Calculated properties

Formula & Space group & System & experiment & Theory & Remark & Result \\
\hline
ZrHfN2 & Amm2 & - & - & DFT (LDA) & - & N(E) within ~0.4 eV of E_F 0.254 states/eV per atom \\
Pt2Sn2S4Te3Se & - & sheet & - & revPBE & doubtful: the k-points may have missed a band edge, or a crossing of bands & electron affinity χ 4.48 eV \\
CdSn3Zn2O6 & P4mm & - & - & rev-vdW-DF2 & - & heat of formation -1.18 eV per atom \\
NaO3Cl & P21/m & - & NaO3Cl (P213): longitudinal speed of sound 4.29 km/s (298 K); NaO3Cl (cubic, P213): shear modulus 13.56 GPa (298 K, Hill average of single-crystal constants, resonance), Poisson's ratio 0.271 (298 K, Hill average of single-crystal constants, ultrasonic pulse), transverse speed of sound 2.337 km/s (298 K, Hill average of single-crystal constants, resonance) & DFT-PBEsol & - & arithmetic mean of the Voigt and Reuss shear moduli 6.76 GPa; Young's modulus (Voigt–Reuss–Hill average) 18.57 GPa; Hill-averaged Poisson ratio 0.374; polycrystalline longitudinal sound velocity 3.639 km/s; polycrystalline shear wave velocity 1.631 km/s \\
Ta2NbN3 & R32 & +1.6% biaxial strain in the (10-10) plane, other dimensions held & - & DFT (LDA) & - & strain-induced change in total energy 14.56 meV per atom; mean in-plane normal stress in the tension-positive convention 13.88 GPa \\
Pt & - & - & volume 15.09 Å³/atom (diffraction) & DFT-PBEsol & - & volume 15.0 Å³ per atom \\
Ge5STe4 & Cm & (001) in-plane biaxial strain of +1.2% & - & DFT-PBEsol & - & strain-induced change in total energy 1.440 meV per atom; mean in-plane normal stress in the tension-positive convention 0.885 GPa \\
MnPTe3 & - & sheet & - & DFT-PBE & - & mean nearest-neighbour distance 2.525 Å; z_max − z_min of the atomic positions 3.532 Å; unit cell dimension a 6.824 Å; mean radius of the first coordination shell around the tellurium site 2.516 Å \\
SiO2 & P6422 & - & SiO2 (rutile (stishovite), P42/mnm): highest zone-centre phonon 967 cm⁻¹ (Raman scattering) & PET-MAD-S 1.6 (machine-learned potential) & without LO-TO splitting & highest-frequency Γ mode without LO–TO splitting 1153 1/cm \\
SnSO4 & - & sheet, biaxially strained in plane by -1% & - & DFT-PBEsol & - & electron affinity χ 3.68 eV \\
MoNb2HfN4 & P2/m & - & - & DFT-PBEsol & - & minimum first-shell coordination distance d_min of Nb 2.211 Å; longest Nb bond length in the first coordination shell 2.226 Å \\
Ti2SrBaO6 & P4/mmm & -0.75% axial strain in the [001] direction & - & PET-OMAD-S (machine-learned potential) & - & strain-induced change in total energy 0.576 meV per atom; uniaxial stress (tension positive) -2.040 GPa \\
Na6Cl5I & Cmmm & (001) in-plane biaxial strain of +1% & - & PET-MAD-S 1.6 (machine-learned potential) & - & strain-induced change in total energy 0.877 meV per atom; mean in-plane normal stress in the tension-positive convention 0.560 GPa \\
SiGe & Pnma & +1% uniaxial strain along [010] & Si0.5Ge0.5 (alloy, amorphous): optical gap 1.43 eV (film, hydrogenated a-Si,Ge:H, about 50 at.% Ge, magnetron sputtered, Tauc plot) & PBE0 & - & calculated band gap 1.46 eV \\
Pb5S4Se & C2/m & (001) plane strained biaxially by +3%, remaining dimensions unchanged & - & SevenNet-l3i5 (machine-learned potential) & - & strain-induced change in total energy 17.42 meV per atom; mean in-plane normal stress in the tension-positive convention 3.110 GPa \\
Ti3ZrSi3Ge & Pm & (001) in-plane biaxial strain of -1.2% & - & MACE-MPA-0 (machine-learned potential) & - & volume 15.7 Å³ per atom \\
Zn3P2 & Pn-3m & on the lattice of Zn3As2 & - & DFT-r2SCAN & - & mean nearest-neighbour distance 2.536 Å; ⟨d_NN⟩ (P site, 6-fold coordination) 2.536 Å \\
RuZrSi & P-62m & (11-20) in-plane biaxial strain of +1% & - & DFT-PBEsol & - & N(E) within ~0.2 eV of E_F 0.452 states/eV per atom; strain-induced change in total energy 3.155 meV per atom; mean in-plane normal stress in the tension-positive convention 3.546 GPa \\
Os7MnNd22 & Fm-3m & - & - & DFT-PBE & - & unit cell dimension a 14.81 Å \\
β-GaN & - & (001) in-plane biaxial strain of -1.2% & unstrained GaN (zincblende, F-43m): electronic permittivity 5.3 (300 K) & DFT-r2SCAN & - & average high-frequency dielectric constant 5.449 \\
Ru5W2Ta3 & P2/m & (001) plane strained biaxially by +2%, remaining dimensions unchanged & - & DFT-PBE & doubtful & strain-induced change in total energy 21.18 meV per atom \\
Pd3Rb2Se4 & Fddd & (001) in-plane biaxial strain of -0.75% & - & DFT-PBEsol & - & strain perpendicular to the (001) plane 0.694 % \\
BiAg2Li & Fm-3m & - & - & MS2 & doubtful & N(E) within ~0.2 eV of E_F 0.156 states/eV per atom \\
ZrSi5N8 & Pm & (010) in-plane biaxial strain of +3% & - & HSE06@PBE & - & calculated band gap 3.39 eV \\
ZrHfO4 & P-4m2 & (110) in-plane biaxial strain of +0.5% & - & PBE0 & - & calculated minimum direct energy gap 6.716 eV \\
Ru2Pt2GeSi3 & Pm & - & - & DFT-PBEsol & doubtful: it includes the strain energy of another functional's geometry & heat of formation -0.65 eV per atom \\
Co6HfZr2Si6 & C2/m & +1.6% biaxial strain in the (001) plane & - & CHGNet 0.3.0 (machine-learned potential) & - & volume 13.6 Å³ per atom \\
cuprite Cu2O & - & (001) in-plane biaxial strain of +1.5% & unstrained Cu2O (cuprite, Pn-3m): band gap 2.1 eV & DFT-r2SCAN & - & calculated band gap 0.75 eV \\
Cs2Sn2Cl3Br3 & Pmm2 & -2.4% biaxial strain in the (001) plane & unstrained CsSnCl1.5Br1.5 (alloy, Pm-3m): band gap 2.26 eV (diffuse reflectance) & DFT-HSE06 & - & calculated minimum direct energy gap 1.054 eV \\
α-Ga2O3 & R-3c & at 15 GPa & Ga2O3 (corundum, R-3c) at ambient pressure: smallest direct gap 5.32 eV & DFT (LDA) & - & calculated minimum direct energy gap 3.532 eV \\
WZrC2 & P4/mmm & - & - & DFT-PBE & - & heat of formation -0.36 eV per atom \\
GeSiC2 & P3m1 & - & - & DFT-PBEsol & - & volume 11.1 Å³ per atom \\